DFT results

Crystal; Space group; Case; Functional; Remark; Volume [Å^3/atom]; observed
tetragonal YInSnMoS8; I-4m2; at a pressure of 1.5 GPa; PET-MAD-S 1.6 (machine-learned potential); -; 24.7; -
tetragonal InGa2N3; I-4m2; +1% equibiaxial strain in (001); GFN1-xTB (tight binding); -; 14.3; -
CuGaAl; R-3m; -; PBEsol; -; 15.8; -
wurtzite GaAs; P63mc; +3.6% uniaxial strain along [0001]; AM05; -; 23.8; unstrained GaAs (F-43m): volume 22.59 Å³/atom (diffraction)
monoclinic BaSb2; C2/m; -; PBEsol; -; 35.5; BaSb2 (P21/m): volume 34.73 Å³/atom (293 K, diffraction)
TiPtSi; Pnma; +2% biaxial strain in the (001) plane; PBEsol; -; 14.9; -
hexagonal Nb2TaMoP4; P-6m2; -; MACE-MPA-0 (machine-learned potential); -; 15.2; -
SnGe8Si; Cm; -1.5% biaxial strain in the (001) plane; SevenNet-0 (machine-learned potential); -; 24.1; -
zinc-blende CdS; F-43m; at 8 GPa; PET-MAD-S 1.6 (machine-learned potential); -; 22.8; CdS (F-43m) at ambient pressure: volume 24.81 Å³/atom (diffraction)
antifluorite Mg2Pb; -; uniaxial strain ∥ [110]: -2%; PBE; -; 27.6; unstrained Mg2Pb (Fm-3m): volume 26.62 Å³/atom (diffraction)
monoclinic Mn2PI; Cm; uniaxial strain ∥ [100]: -2%; SevenNet-0 (machine-learned potential); doubtful; 21.1; -
trigonal La2O3; P-3m1; +1.2% equibiaxial strain in (10-10); r²SCAN+D4; -; 16.5; unstrained La2O3 (Ia-3): volume 18.62 Å³/atom (diffraction)